Simulation summary

GLLB-SC gives trigonal dicalcium nitride hydride (P-3m1, #164) (on the lattice of Ca2NF) a calculated Eg of 4.06 eV.

LDA predicts that monoclinic ordered WTaGe1.5Si2.5 (Pm, #6) has a calculated Eg of 0.00 eV.

r²SCAN predicts that tetragonal ordered PbS0.5Te0.5 (P4/nmm, #129) (at 3 GPa) has a calculated Eg of 0.41 eV.

GW (G0W0 from PBE) predicts that sellaite (magnesium difluoride) (+2% biaxial strain in the (001) plane) has a calculated Eg of 10.99 eV. In the lab, unstrained MgF2 (P42/mnm) shows an optical gap of 11.8 eV (single crystal).

vdW-DF-C09 predicts that orthorhombic cobalt diantimonide (Pnnm, #58) has a calculated Eg of 0.00 eV. Measurements on CoSb2 (P21/c) find a band gap of 0.17 eV (thermal gap).

r²SCAN gives B6P (R-3m) a calculated Eg of 2.68 eV. Experiment gives B6P (R-3m) a band gap of 3.35 eV.

GGA-PBE predicts that orthorhombic Si2CN4 (Aea2, #41) (+1.2% biaxial strain in the (001) plane) has a calculated Eg of 4.37 eV.

GW (G0W0 from LDA) predicts that rock-salt silver monochloride (Fm-3m, #225) has a calculated Eg of 2.44 eV. Experimentally, it has a band gap of 3.0 eV.